Simulation summary

Calculations on BaPbSO$_5$ [Cm] with PW91 yield a heat of formation of -1.84 eV/atom. With PBE, we obtain for a neutral sodium vacancy (9-fold site) in hexagonal Na$_3$Bi [P6$_3$/mmc] (24-atom cell) (remark: doubtful) a total spin magnetic moment of the cell of 0.474 Bohr magnetons and a largest on-site spin moment of 0.080 Bohr magnetons. Calculations on N substituting for C (site 2 of 2) in 4H-SiC [P63mc] (6.25% N) with r2SCAN (remark: doubtful) yield a total spin magnetic moment of the cell of 0.188 Bohr magnetons and a largest on-site spin moment of 0.013 Bohr magnetons. With revTPSS, we obtain for a sheet of Si3GeC4 a VBM depth below vacuum of 5.00 eV. With MACE-MPA-0 (machine-learned potential), we obtain for the (100) surface of HfTiO4 [P-421m] (7.0 Å film) a surface energy of 0.86 J/m2. With PBE, we obtain for the (010) surface of Ta2Mo3 [Fmmm] (9.2 Å film) a work function φ of 4.62 eV. With BLYP, we obtain for the (100) surface plane of MnCoSi [Pnma] (11.2 Å film) a net magnetic moment μ of 1.21 μ_B/atom. Calculations on the (100) surface plane of LiGaS$_2$ [Pna2$_1$] (13.1 Å film) with PBE0@PBE yield a computed band-gap energy of 4.36 eV. Experiment gives bulk LiGaS2 (orthorhombic Pna21) a band gap of 4.15 eV (single crystal, optical absorption). With PBE+D3(BJ), we obtain for the (110) surface plane of GaP (7.8 Å film) a computed band-gap energy of 1.26 eV. In the lab, bulk GaP (F-43m) shows a band gap of 2.26 eV (300 K). Calculations on ordered Ga$_{0.5}$Al$_{0.5}$As [Cm] with PBEsol yield a smallest interatomic separation of 2.459 Å. Calculations on the (010) surface plane of ordered Sc$_{0.5}$Al$_{0.5}$N [C2/m] (4.5 Å film) with HSE06 yield a VBM depth below vacuum of 4.23 eV. Calculations on the (101) surface plane of LaMn$_2$Ge$_2$ [I4/mmm] (11.4 Å film) with LDA yield a net magnetic moment μ of 0.94 μ_B/atom. With PBEsol, we obtain for the (100) surface plane of CaCO [I4mm] (9.0 Å film) a work function φ of 2.66 eV. With PBE, we obtain for the (0001) surface plane of Fe$_4$Co [R-3m] (4.1 Å film) a computed band-gap energy of 0.00 eV. With LDA, we obtain for a neutral tin vacancy in ordered Sn$_{0.125}$Si$_{0.875}$ [P3m1] (32-atom cell) an electronic DOS in a window of about ±0.4 eV centered on the Fermi energy of 0.213 states/eV per atom. With LDA, we obtain for BaCaRe2H18 [P-3m1] a hole eff. mass (directional harmonic avg.) of 0.595 m₀. Calculations on YAg$_2$Au$_2$In [Imm2] with PBEsol (remark: doubtful: it includes the strain energy of another functional's geometry) yield a heat of formation of -0.39 eV/atom. Calculations on CoNiCu [P3m1] with SevenNet-0 (machine-learned potential) yield a mean atomic volume of 11.3 Å³ per atom. Calculations on hexagonal CdSe with PBE+D3(BJ) yield a heat of formation of -0.55 eV/atom. In experiments on it, the formation enthalpy is -136 kJ/mol, or -0.705 eV/atom (α (hexagonal), 298 K). Calculations on MoW$_2$O$_9$ [P-3m1] with MACE-MPA-0 (machine-learned potential) yield a bulk modulus K of 200 GPa. With rev-vdW-DF2, we obtain for arsenic on the selenium site (next to 2 Ge and 1 Sn) in ordered Sn$_{0.5}$Ge$_{0.5}$Se$_2$ [P2/m] (1 in 16) a substitution energy E$_{sub}$ of 0.64 eV. With r2SCAN, we obtain for the (100) surface plane of θ-Al$_2$Cu (15.2 Å film) a work function φ of 4.46 eV. Calculations on the (11-20) surface of NaBiTe2 [R-3m] (9.0 Å film) with PBE yield a CBM depth below vacuum of 3.67 eV. With PET-OMat-S (machine-learned potential), we obtain for Ga$_3$PSb$_2$ [Imm2] a mean atomic volume of 26.6 Å³ per atom. Calculations on the (010) surface of TiO2 [Pnma] (3.7 Å film) with revPBE yield a VBM depth below vacuum of 7.55 eV. Experiment gives TiO2 (anatase, I41/amd) an ionisation energy of 7.3 eV (valence band maximum relative to vacuum). Calculations on an ultrathin sheet of 4H-SnS$_2$ (1 layer) with PBE+D3 yield a VBM depth below vacuum of 6.76 eV. In the lab, SnS2 (P-3m1) shows an ionisation energy of 6.54 eV. Calculations on the (11-20) surface plane of delafossite AgInO$_2$ [R-3m] (9.8 Å film) with HSEsol yield a VBM depth below vacuum of 5.85 eV. Calculations on the (001) surface plane of m-HfO$_2$ (10.5 Å film) with LDA (remark: doubtful: it includes the strain energy of another functional's geometry) yield a surface energy of 2.04 J/m2. With LDA, we obtain for a neutral Ge vacancy (6-fold site) in Ge5SiN8 [R-3m] (28-atom cell) (remark: doubtful: the moment doesn't fit the electron count, so bands are partly filled on this k-mesh) a computed max. energy gap near E$_F$ of 1.453 eV and a computed energy gap between occupied and unoccupied states of 0.000 eV. Calculations on ordered CdS$_{0.75}$Te$_{0.25}$ [Amm2] with PBE+D3(BJ) yield a computed band-gap energy of 0.21 eV. Calculations on the (10-10) surface plane of Al$_5$InN$_6$ [P31m] (4.8 Å film) with PBE yield a VBM depth below vacuum of 5.58 eV. Calculations on a neutral In vacancy in YSc2InN4 [P2/m] (32-atom cell, from the pure elements) with SevenNet-0 (machine-learned potential) yield an energy of formation of 2.38 eV.